Computed values

Ag1 In1 O1 [Cmme, no. 67]
functional: DFT (LDA)
ΔEf: -0.43 eV atom⁻¹

antimony(III) iodide (SbI₃) [P6₃, no. 173]
functional: rev-vdW-DF2
average volume per atom: 41.0 Å3/atom
lab value: SbI3 (R-3): volume = 42.20 Å³/atom (diffraction)

scandium orthoniobate (ScNbO₄) [P4̄m2, no. 115]
functional: DFT (LDA)
remark: doubtful
average electron effective mass: 0.59 m₀

H2 Nb1 Sc1 [Pmmm, no. 47], uniaxial strain ∥ [100]: +0.8%
functional: DFT-PBEsol
remark: without LO-TO splitting
highest optical phonon frequency at Γ: 1444 1/cm

C1 Si7 [R3, no. 146], -0.8% biaxial strain parallel to (0001)
functional: DFT-PBE
near-Fermi-level density of states (DOS, window half-width ≈ 0.2 eV): 0.132 states/eV per atom
E_strained − E_unstrained: 1.385 meV per atom
mean in-plane stress (negative in compression): -1.673 GPa

moly disulfide (MoS₂) [P2₁/m, no. 11]
functional: DFT (LDA)
near-Fermi-level density of states (DOS, window half-width ≈ 0.4 eV): 0.334 states/eV per atom

ordered Ga₀.₇₅Al₀.₂₅N [P3m1, no. 156], uniaxial strain ∥ [0001]: -2.25%
functional: PET-OMAD-S+D3(BJ) (machine-learned potential)
E_strained − E_unstrained: 5.959 meV per atom
stress along the uniaxial loading direction (positive for tension): -7.644 GPa

Hf1 O6 Pb2 Ta1 [P4/mmm, no. 123], -1% biaxial strain parallel to (001)
functional: DFT-PBEsol
near-Fermi-level density of states (DOS, window half-width ≈ 0.2 eV): 0.326 states/eV per atom
E_strained − E_unstrained: 3.922 meV per atom
mean in-plane stress (negative in compression): -4.297 GPa

Al2 C1 N1 Zr4 [P3̄m1, no. 164]
functional: PET-MAD-S 1.6 (machine-learned potential)
G_Hill: 97.17 GPa
modulus of elasticity (Hill average): 231.1 GPa
C11: 258.1 GPa
C12: 57.12 GPa
C13: 65.72 GPa
C33: 223.8 GPa

Cd1 Nb1 [Pmma, no. 51]
functional: TPSS
near-Fermi-level density of states (DOS, window half-width ≈ 0.2 eV): 0.793 states/eV per atom
mean carrier speed at the Fermi energy: 3.620 10⁵ m/s

Br4 In1 Li1 [P3m1, no. 156]
functional: r²SCAN+D4
calculated smallest direct gap: 0.393 eV

niobium monophosphide (NbP) [I4₁md, no. 109]
functional: DFT (r2SCAN)
G_Hill: 107.6 GPa
modulus of elasticity (Hill average): 272.6 GPa
C11: 342.3 GPa
C12: 149.6 GPa
C13: 127.7 GPa
C33: 271.9 GPa
lab value: C11 = 350 GPa (tetragonal non-centrosymmetric, single crystal, 77 K, ultrasound pulse-echo), C33 = 280 GPa (tetragonal, 1.8 K, ultrasound pulse-echo with density)

ordered Hg₀.₅Mg₀.₅S [P3m1, no. 156]
functional: DFT (LDA)
ΔEf: -1.03 eV atom⁻¹

In2BAl3N6 [Cm]
functional: SevenNet-0 (machine-learned potential)
minimum optical phonon frequency ω_min at the Γ point (imaginary modes negative): -432.4 1/cm

orthorhombic MgGeN2 [Pna21]
functional: DFT-PBE
hole effective mass (harmonic mean over directions): 0.564 m₀

zinc monoxide (ZnO) [P4₂/mnm, no. 136], uniaxial strain ∥ [001]: +2%
functional: SevenNet-l3i5 (machine-learned potential)
remark: without LO-TO splitting
highest optical phonon frequency at Γ: 531 1/cm
lab value: ZnO (P63mc): highest zone-centre phonon = 552 cm⁻¹ (the silent B1 mode, at 10 K, by inelastic neutron scattering, on a single crystal)